First-principles data

- Li (Fm-3m), +2.4% biaxial strain in the (110) plane: GGA-PBEsol mass density 0.556 g/cc, mean nearest-neighbor separation 2.990 Å, minimum first-shell distance around Li 2.990 Å, longest Li–X distance (X = first-shell neighbor) 3.132 Å, out-of-plane strain ε_⊥ for the (110) orientation -2.239 % [experiment: unstrained Li (ccp, Fm-3m): density = 0.5445 g/cm³ (78 K)]
- antiperovskite Sc₃AlC: GGA-PBEsol mass density 3.229 g/cc, mean nearest-neighbor separation 2.421 Å, a 4.471 Å, mean distance between the aluminum site and the 12 closest atoms 3.162 Å [experiment: a = 4.48 Å (powder)]
- Ta2TiB6 (R-3m): GGA-PBEsol mass density 9.936 g/cc, mean nearest-neighbor separation 1.970 Å, a 5.315 Å, unit cell dimension c 9.727 Å, average nearest-neighbor distance around Ti (CN = 12) 2.398 Å, average nearest-neighbor distance around Ta (CN = 12) 2.403 Å
- BeTe (F-43m), -0.8% biaxial strain in the (001) plane: GGA-PBEsol mass density 5.197 g/cc, mean nearest-neighbor separation 2.420 Å, minimum first-shell distance around Te 2.420 Å, longest Te–X distance (X = first-shell neighbor) 2.420 Å, out-of-plane strain ε_⊥ for the (001) orientation 0.638 % [experiment: unstrained BeTe (zincblende, F-43m): density = 5.09 g/cm³ (calculated (X-ray) density)]